{"compound": "SrMg2Pb2", "space_group": "I4/mmm, tetragonal", "method": "HSE06", "volume [Å³/atom]": 30.8}
{"compound": "titanium(IV) nitride (Ti3N4)", "space_group": "R-3m, rhombohedral", "method": "LDA", "volume [Å³/atom]": 9.5}
{"compound": "YZr2Pt2Rh", "space_group": "I4mm", "method": "HSE06", "volume [Å³/atom]": 19.4}
{"compound": "Ge4S7Te", "space_group": "Pm, monoclinic", "method": "r2SCAN+D3(BJ)", "volume [Å³/atom]": 21.0}
{"compound": "NbCo3Si4", "space_group": "R3", "method": "PET-OMat-S (machine-learned potential)", "volume [Å³/atom]": 12.6}
{"compound": "MgZnO2", "space_group": "P-4m2", "system": "-1.5% biaxial strain in the (001) plane", "method": "PBEsol", "volume [Å³/atom]": 11.8}
{"compound": "TaV5N3", "space_group": "Cm, monoclinic", "method": "r²SCAN", "volume [Å³/atom]": 10.9}
{"compound": "K3Na3SbAs2H3", "space_group": "R3, rhombohedral", "method": "r²SCAN", "volume [Å³/atom]": 26.2}
{"compound": "LaZnCd", "space_group": "P63/mmc, hexagonal", "method": "LDA", "volume [Å³/atom]": 23.2}
{"compound": "LaZnAl2Si", "space_group": "I4mm", "method": "r2SCAN+SOC", "volume [Å³/atom]": 19.4}
{"compound": "BaMgAs2", "space_group": "P-6m2, hexagonal", "method": "r²SCAN", "volume [Å³/atom]": 28.2}
{"compound": "Zr2CuAs4", "space_group": "P-4m2", "system": "-1.5% biaxial strain in the (001) plane", "method": "MACE-MPA-0 (machine-learned potential)", "volume [Å³/atom]": 18.2}
{"compound": "ZrTi2MoGe2", "space_group": "P4mm, tetragonal", "method": "r²SCAN", "volume [Å³/atom]": 16.6}
{"compound": "Zr3GeO8", "space_group": "I-42m, tetragonal", "system": "biaxial ε_∥ = +2%, (110) plane", "method": "PBEsol", "volume [Å³/atom]": 11.1, "experimental value": "unstrained Zr3GeO8 (I-42m): volume = 10.91 Å³/atom (diffraction)"}
{"compound": "Al2BAs3", "space_group": "Imm2, orthorhombic", "system": "biaxial ε_∥ = -0.5%, (100) plane", "method": "HSE06", "volume [Å³/atom]": 19.3}
{"compound": "AgHg2AlTe4", "space_group": "I-42m, tetragonal", "method": "r²SCAN", "volume [Å³/atom]": 33.0}
{"compound": "ZrVGa", "space_group": "P4/nmm, tetragonal", "method": "PET-OMAD-S (machine-learned potential)", "volume [Å³/atom]": 16.8}
{"compound": "Rh2ZnAl", "space_group": "P4/mmm, tetragonal", "method": "HSE06", "volume [Å³/atom]": 13.2}
{"compound": "InAl2Ga2PAs4", "space_group": "Cm, monoclinic", "method": "PBEsol", "volume [Å³/atom]": 23.2}
{"compound": "Ga2Al2PAs3", "space_group": "Fmm2, orthorhombic", "system": "biaxial ε_∥ = +1.5%, (001) plane", "method": "r²SCAN", "volume [Å³/atom]": 22.5}
{"compound": "KInO2", "space_group": "P63/mmc, hexagonal", "system": "biaxial ε_∥ = +1%, (11-20) plane", "method": "LDA", "volume [Å³/atom]": 14.1}
{"compound": "CaZnSbH", "space_group": "P3m1, trigonal", "method": "PET-MAD-S 1.6+D3(BJ) (machine-learned potential)", "volume [Å³/atom]": 19.1}
{"compound": "PdSe2F", "space_group": "C2221", "system": "+3% uniaxial strain along [100]", "method": "PBEsol", "volume [Å³/atom]": 18.6}
{"compound": "Hf4CuN2S", "space_group": "P-6m2, hexagonal", "method": "r2SCAN+SOC", "volume [Å³/atom]": 14.5}
{"compound": "Zr2WAu", "space_group": "Fm-3m", "method": "HSE06", "volume [Å³/atom]": 19.0}
{"compound": "tin diselenide (SnSe2)", "space_group": "I-42d, tetragonal", "method": "r2SCAN+rVV10", "volume [Å³/atom]": 30.5, "experimental value": "SnSe2 (P-3m1): volume = 25.73 Å³/atom (diffraction)"}
{"compound": "HfNbInC", "space_group": "P-3m1", "method": "SevenNet-l3i5 (machine-learned potential)", "volume [Å³/atom]": 17.0}
{"compound": "Ir2CuZn", "space_group": "C2/m, monoclinic", "method": "LDA", "volume [Å³/atom]": 13.0}
{"compound": "SrCu2SiS4", "space_group": "I-42m, tetragonal", "method": "SevenNet-0 (machine-learned potential)", "volume [Å³/atom]": 19.9}
{"compound": "GaBrI2", "space_group": "P-1", "system": "at 8 GPa", "method": "r2SCAN+D3(BJ)", "volume [Å³/atom]": 27.9}
{"compound": "LiRhSSe", "space_group": "R3m, rhombohedral", "method": "PET-MAD-S 1.6 (machine-learned potential)", "volume [Å³/atom]": 17.7}
{"compound": "Nb2PtAl3", "space_group": "Cmmm, orthorhombic", "system": "biaxial ε_∥ = -1%, (001) plane", "method": "r²SCAN", "volume [Å³/atom]": 15.7}